DFT results

Crystal & Symmetry & Case & Theory & Remark & Result & lab value \\
\hline
magnesium aluminum oxide spinel & No. 227 & - & SG4 & - & incompressibility 192 GPa & bulk modulus 197 GPa (spinel, adiabatic) \\
Fe4Ni5 & - & (100) film, about 11 Å thick ({110} on the underlying cubic axes), with Co for the outermost Fe & HISS & - & DOS within ~0.2 eV of E_F 0.221 states/eV per atom; spin polarization near the Fermi level 7.30 %; maximum spin magnetic moment on a single atom 3.355 μB & - \\
theta-TaN & P-6m2 & Pd substituting for Ta, 1 in 18 & GGA-PBEsol & - & substitutional energy 4.0 eV & - \\
Pd₂AuCuSn₄ & No. 164 & - & r2SCAN meta-GGA & - & mean atomic volume 20 Å3/atom & - \\
Ti₂Rh₆B & No. 225 & neutral oxygen at an interstitial site, 36-atom cell & r2SCAN meta-GGA & - & maximum host-atom displacement Δr_max 0.174 Å & - \\
YAuSi & P-6m2 & - & r²SCAN+SOC & - & mean atomic volume 21 Å3/atom & YAuSi (P63mc): volume 20.03 Å³/atom (diffraction) \\
H₄MnO₂Cl₂ & No. 12 & neutral vacancy on the hydrogen sublattice, 36-atom cell & DFT-LDA & not the ground state & net μ_spin per cell 19 μB; maximum spin magnetic moment on a single atom 4.800 μB & - \\
SnPt₂S₄Se₂ & No. 156 & - & revM11 & - & calculated largest eigenvalue gap in the neighborhood of the Fermi level 5.168 eV; calculated HOMO-LUMO gap 5.168 eV & - \\
SrIrCoO₆ & No. 149 & - & SG4 & - & elastic stiffness constant C33 104.6 GPa; elastic stiffness constant C44 34.89 GPa; ν (Hill average) 0.324; polycrystalline P-wave velocity 5.037 km/s; v_t (polycrystal) 2.569 km/s; Θ_D (elastic) 364.9 K & - \\
WMo₂Cr & No. 123 & (110)-oriented surface, 6.5 Å film & r²SCAN+rVV10 & - & surface energy γ 3.6 J/m² & - \\
Ca2RhAl3 & R-3m & La substituting for Ca, 1 in 8 & optB86b-vdW & doubtful: it includes the strain energy of another functional's geometry & substitutional energy -0.2 eV & - \\
MgScAg₂F₇ & No. 44 & chlorine at the fluorine position (site 1 of 6), 1 in 28 & SevenNet-0 (machine-learned potential) & - & substitutional energy 1.8 eV & - \\
RbCrSe2 & R-3m & (11-20) surface, 7.6 Å film & r²SCAN+rVV10 & - & EA 3.2 eV & - \\
Ga₅Al₃N₅P₃ & No. 156 & indium at the gallium position (site 4 of 5), 1 in 15 & DFT-LDA & - & DOS within ~0.4 eV of E_F 0.077 states/eV per atom & - \\
LaAu₂GaSi & No. 129 & neutral gallium antisite on the lanthanum site, 40-atom cell & GGA-PBEsol & - & DOS within ~0.4 eV of E_F 0.402 states/eV per atom & - \\
sphalerite zinc telluride & - & sulfur at the tellurium position, 6.25% S & HSE06 hybrid DFT & - & calculated largest eigenvalue gap in the neighborhood of the Fermi level 2.102 eV; calculated HOMO-LUMO gap 2.102 eV & undoped ZnTe (F-43m): band gap 2.26 eV \\
Sc₄Zr₅ & No. 139 & - & DFT-LDA & - & DOS within ~0.2 eV of E_F 1.433 states/eV per atom & - \\
TiRu₂Si & No. 225 & (110)-oriented surface, 10.5 Å film & HSE06 hybrid DFT & - & work function Φ 4.2 eV & - \\
Sn₂GeSeTe₂ & No. 156 & neutral tin antisite on the tellurium site (site 3 of 4), 48-atom cell & N12 & - & calculated HOMO-LUMO gap 0.000 eV & - \\
GaS₂ & No. 2 & two-dimensional (2D) nanosheet, 2 layers & HISS & - & calculated energy band gap 2.7 eV & - \\
AlSiO₃ & No. 162 & - & GGA-PBEsol & - & calculated energy band gap 5.2 eV & - \\
Cs5CuBi2 & R-3m & neutral Bi-on-Cu antisite, 32-atom cell, from the pure elements & HSE06 hybrid DFT & doubtful: it includes the strain energy of another functional's geometry & formation energy E_f 0.6 eV & - \\
Sr₂Zr₃O₈ & No. 12 & - & HSE06 hybrid DFT & - & calculated largest eigenvalue gap in the neighborhood of the Fermi level 5.453 eV; calculated HOMO-LUMO gap 5.453 eV & - \\
Cu2P & P4/nmm & (100) surface, 10.9 Å film & vdW-DF-C09 & - & DOS within ~0.2 eV of E_F 0.346 states/eV per atom & - \\